DFT results

bismuth oxyselenide in I4/mmm, +2% equibiaxial strain in (100) | HISS | calculated E_g (direct) 2.292 eV | E_strained − E_unstrained 7.103 meV/atom | mean in-plane stress (negative in compression) 3.067 GPa
elemental sulfur in Cmme, pressure: 2 GPa | rVV10 | mean atomic volume 22.4 Å^3/atom [measured: S (Fddd) at ambient pressure: volume = 25.78 Å³/atom (diffraction)]
thortveitite-type YPS | optB88-vdW | calculated E_g 4.81 eV
Na4OBrI in I4mm | LDA | calculated E_g (direct) 2.064 eV
Ru2ZnP in P4/mmm | r²SCAN | mean atomic volume 12.8 Å^3/atom
Lu2NSeF in C2/m | PBEsol | B_0 81 GPa
HfRuRh2B in P4/mmm | r²SCAN | electronic density of states near the Fermi level (within about 0.2 eV) 0.560 states/eV per atom | ħω_p (directional average) 3.529 eV | in-plane Drude plasma frequency 3.071 eV | free-carrier plasma energy in the c direction 4.301 eV | orientation-averaged ρλ product 13.85 10⁻¹⁶ Ω m² | in-plane ρ_0 × λ (⊥ c) 18.10 10⁻¹⁶ Ω m²
CaSiPAs in I212121 | CAM-B3LYP | calculated E_g (direct) 4.843 eV
Mn2CoZn in P4mm, pressure: 10 GPa | PBEsol+DMFT | calculated E_g 0.00 eV
Hf4CuN2S in P-6m2 | PBEsol | lowest ω_opt(Γ) (< 0 if imaginary) 60.60 cm-1
LuTiN2 in R-3m, lattice parameters set to YTiN2 values | HSE06 | calculated E_g 0.00 eV
zinc orthogermanate in I-42m | r2SCAN+D3(BJ)-ATM | ΔE_f -1.71 eV/atom
ZrWSe2Te2 in P3m1 | LDA | mean atomic volume 23.2 Å^3/atom
Ba2N2Te in C2/m | r2SCAN+D3(BJ)-ATM | electronic density of states near the Fermi level (within about 0.2 eV) 0.468 states/eV per atom
Cs2V2TeSSe4 in P1 | PBEsol (remark: without LO-TO splitting) | highest-frequency Γ mode without LO–TO splitting 439 cm-1
PdCuSb2 in P-3m1, lattice parameters set to PdAuSb2 values | HSE06 | calculated E_g 0.00 eV
ZrPtZn in P-62m | BLYP | calculated E_g 0.00 eV
CuAlSSe in Cc | SevenNet-0 (machine-learned potential) | ΔE_f -0.73 eV/atom
NaBaSrO6I in R3 | PBEsol | static dielectric constant 8.5
MnCoNiTl in F-43m | SCAN | net magnetization 1.38 Bohr magnetons per atom
cobalt monosilicide in Pnma | PBEsol | lowest ω_opt(Γ) (< 0 if imaginary) 143.6 cm-1
IrNiSi2 in Pmm2 | optB88-vdW | electronic density of states near the Fermi level (within about 0.2 eV) 0.300 states/eV per atom | mean Fermi velocity ⟨v_F⟩ 5.321 10⁵ m/s
hydrogen in Pa-3, pressure: 3 GPa | vdW-DF (remark: without LO-TO splitting) | highest-frequency Γ mode without LO–TO splitting 4387 cm-1 [measured: H2 (P63/mmc) at ambient pressure: highest zone-centre phonon = 4150 cm⁻¹ (coherent Raman spectroscopy of the Q1(0) vibron)]
Nb2TiMo3 in Cmm2 | HSE06 | electronic density of states near the Fermi level (within about 0.2 eV) 0.795 states/eV per atom